DFT results

[r2SCAN+SOC] Au2 Ca1 Ga4 Y1 (Amm2, #38): volume = 19.1 Å³/atom
[DFT-r2SCAN] PtAu2 (C2/m), +2.4% uniaxial strain along [100]: density of states within about 0.2 eV of the Fermi level = 0.440 states/eV per atom, uniaxial stress, positive in tension = 1.371 GPa
[PET-MAD-S 1.6+D3(BJ) (machine-learned potential)] Ba1 O1 Te1 Zn1 (Cmcm, #63): volume = 22.9 Å³/atom
[DFT-r2SCAN] Cu2 Fe1 Pd1 (P4mm, #99), +2% [100] uniaxial strain: lowest optical phonon at the zone centre (negative if imaginary) = 117.1 cm⁻¹
[DFT-r2SCAN] Cu2In2STe2Se (P1): computed band gap = 0.34 eV
[AM05] Al1 Co2 Si1 (Immm, #71): net moment = 0.26 μB/atom
[PET-MAD-S 1.6 (machine-learned potential)] Ag1 Se2 Zr1 (P-3m1, #164): volume = 21.6 Å³/atom
[DFT-r2SCAN] 3R beta-CuCNS (R3m) (remark: without LO-TO splitting): top optical phonon = 2200 cm-1; vs experiment: highest zone-centre phonon 2173 cm⁻¹ (3-layer polytype, powder, Raman)